Crystal; Symmetry; measured; Theory; Remark; Result
LiBeN; P2₁/c; volume = 8.58 Å³/atom (diffraction); the RPA on the volume (on r2SCAN's orbitals); -; V_0 (RPA) 8.41 Å3/atom
W3Mo; Fm-3m; -; r²SCAN; -; "D_calc 16.97 g/cc; energy relative to competing phases 2 meV atom⁻¹; cohesive energy E_c 7.39 eV atom⁻¹; DOS at the Fermi level 0.45 per eV per atom"
InMoF₆; R-3; -; derived from the RPA on the spins' coupling (on r2SCAN+U's orbitals); too small to rank the orders; E_FM − E_AFM for the lowest antiparallel configuration (RPA) 0.4 meV per magnetic atom
half-Heusler MgCuBi; F-43m; -; r²SCAN; -; "D_calc 7.66 g/cc; energy relative to competing phases 29 meV atom⁻¹; cohesive energy E_c 2.78 eV atom⁻¹; DOS at the Fermi level 0.15 per eV per atom"
Fe₂Co₅; C2/m; -; r²SCAN; -; "maximum local moment m_max 3.00 μB; magnetization 2.26 T; Fermi-level spin polarization magnitude 62 %; FM stabilisation energy against the most favourable competing order 165 meV per magnetic atom"
CsTb2Ag3Se5; Cmcm; -; r2SCAN+rVV10; -; E_f -1.3 eV atom⁻¹
Gd₃Ni₇B₂; P6₃/mmc; -; r²SCAN; -; volume 13 Å3/atom
tetragonal CuRh₂O₄; -; -; r²SCAN; -; theoretical E_gap 0.0 eV
MgCo₄(TeO₃)₄Br₂; C2/c; -; r2SCAN+U+rVV10; -; E_f -1.3 eV atom⁻¹
Ca₂GaGeN; P2₁/m; -; r²SCAN; -; E_f -0.7 eV atom⁻¹
KBiO₂; C2/c; -; r²SCAN; -; E_f -1.5 eV atom⁻¹
CaSbS₂Br; C2/m; -; the RPA on formation and cohesion (on r2SCAN's orbitals); -; "atomisation energy per atom within the random phase approximation (RPA) 3.51 eV atom⁻¹; RPA energy of formation ΔE_f -1.32 eV atom⁻¹"